First-principles data

According to r2SCAN+D3(BJ)-ATM, SrInGaSnO6 in R3 has a static dielectric constant κ of 12.4.
At the HSE12s level, tetragonal RaAuTeF in P4/nmm shows a theoretical lowest direct band-gap energy E_dir of 1.364 eV and a directional harmonic mean hole mass ⟨1/m_h*⟩⁻¹ of 0.395 m0.
According to r2SCAN, rhombohedral SrZnO2 (strontium zincate) in R-3m (+1% biaxial strain in the (10-10) plane) has a lowest optical-branch frequency at the BZ center (negative for an imaginary mode) of 117.2 cm⁻¹, a ⟨ε_∞⟩ of 3.183 and a zero-frequency electronic refractive index (directional average) of 1.784.
According to PBEsol, rhombohedral BeZn3STe3 in R3m (remark: without LO-TO splitting) has a highest Γ-point phonon frequency of 478 cm⁻¹.
At the SG4 level, ZnCd2Al2Te6 in P1 shows a directional harmonic mean hole mass ⟨1/m_h*⟩⁻¹ of 0.419 m0.
At the r2SCAN level, trigonal CdSn2Se2Te in P3m1 (+3% biaxial strain in the (0001) plane, other dimensions held) shows a mean NN distance of 2.945 Å, a minimum first-shell coordination distance d_min of Sn of 2.945 Å and a longest Sn bond length in the first coordination shell of 3.250 Å.
At the LDA level, tetragonal RbLiWO4 in I-4 (-1.2% uniaxial strain along [001]) shows a total energy per atom referenced to zero strain of 0.357 meV per atom and a uniaxial stress σ (positive in tension) of -0.418 GPa.
According to r2SCAN+D3(BJ), monoclinic TiPt3S3Se5 in Pm (remark: without LO-TO splitting) has a highest Γ-point phonon frequency of 382 cm⁻¹.
At the PET-OMat-S (machine-learned potential) level, LaYRu2Ge2Si4 in Amm2 shows a volume per atom of 18.4 Å^3/atom.
According to r2SCAN, Rb2K2SrCa3Sb4 in Fmm2 (remark: doubtful: two programs disagree under PBEsol) has a directional harmonic mean hole mass ⟨1/m_h*⟩⁻¹ of 2.492 m0.
In experiments on In3AlP4 (alloy, P63mc), the band gap is 2.05 eV (nanostructure, 300 K, cathodoluminescence). According to HSE06, tetragonal In3AlP4 in I-42m (-2.4% biaxial strain in the (100) plane, other dimensions held) has a theoretical lowest direct band-gap energy E_dir of 2.263 eV.
According to PBEsol, trigonal SrZnCu2As2 in P-3m1 (remark: doubtful: the cell is unstable against strain in DFT) has a C11 of 153.2 GPa, a C12 of 77.43 GPa, a C13 of 38.52 GPa, a C33 of 120.0 GPa and a C44 of -59.04 GPa.
At the r2SCAN+D3(BJ) level, Sn3SeS5 in P3m1 shows a density ρ of 4.666 g/cm3, a mean NN distance of 2.588 Å, a lattice parameter a of 3.687 Å, a c of 18.00 Å and an average distance from the Sn site to its 6 nearest neighbors of 2.593 Å.
At the LDA level, tetragonal Fe6ZnSi in P4/mmm (remark: doubtful: it relaxed to a cell whose proportions differ from the given one's by over 8%) shows a ΔH_f of -0.18 eV/atom.
At the PBEsol level, cubic PbZrF6 (lead hexafluorozirconate) in Fm-3m shows a conduction-band effective mass of 1.13 m0.
According to OFR2, NbWV2Ge2 in P4mm has a theoretical band gap of 0.00 eV.
At the PET-MAD-S 1.6 (machine-learned potential) level, tetragonal MoRh2Al3 in P4/mmm shows a ΔH_f of -0.80 eV/atom.
According to r2SCAN+rVV10, monoclinic SrGe2Br6 in C2/m has a lattice parameter a of 17.20 Å, a lattice constant b of 4.174 Å, a c of 8.030 Å, a density ρ of 4.146 g/cm3, a mean NN distance of 2.822 Å and an interaxial angle β in the conventional cell of 98.24 degrees.
According to r2SCAN, monoclinic CaRuCdH6 in Cm (on the lattice of BaRuCdH6) (remark: without LO-TO splitting) has a highest Γ-point phonon frequency of 1852 cm⁻¹.
At the PBEsol+DMFT level, rhombohedral TaV2S6 in R-3 shows a largest lasting magnetic moment of any d shell in the paramagnetic regime of 0.907 μB, a largest instantaneous d-shell moment m_inst of 1.980 μB and a mass enhancement factor of 1.817.
Experimentally, unstrained ZnTe (zinc blende, F-43m) has a highest zone-centre phonon of 177 cm⁻¹ (single crystal, 300 K, off-resonance Raman). At the bond-order (force field) level, wurtzite ZnTe in P63mc (+3% biaxial strain in the (11-20) plane) (remark: without LO-TO splitting) shows a highest Γ-point phonon frequency of 234 cm⁻¹.
According to r2SCAN, hexagonal Cr3N in P6_322 (-4.5% biaxial strain in the (0001) plane, other dimensions held) has a theoretical band gap of 0.00 eV.
At the PBEsol level, trigonal Hf2CoZnGe2 in P3m1 shows a K_0 of 147 GPa.
According to PET-MAD-S 1.6 (machine-learned potential), orthorhombic B3PAsSb in Imm2 has an elastic-constant Debye temperature T_D of 643.1 K.